Calculated properties

- Pb3CdTe4 (space group R-3m), -1.2% biaxial strain in the (0001) plane: DFT-PBEsol mean atomic volume 31 Å³ per atom
- selenium trioxide (SeO₃) (space group No. 63), at 1 GPa: DFT (LDA) (remark: doubtful: it relaxed to a cell whose proportions differ from the given one's by over 8%) mean atomic volume 15 Å³ per atom; vs experiment: SeO3 (P-421c) at ambient pressure: volume = 15.32 Å³/atom (diffraction)
- AuBiOSe (space group No. 129): DFT (r2SCAN) computed band-gap energy 0.3 eV
- Ca6AlSnO2 (space group Fm-3m), -1.5% biaxial strain in the (001) plane: SOGGA mean atomic volume 21 Å³ per atom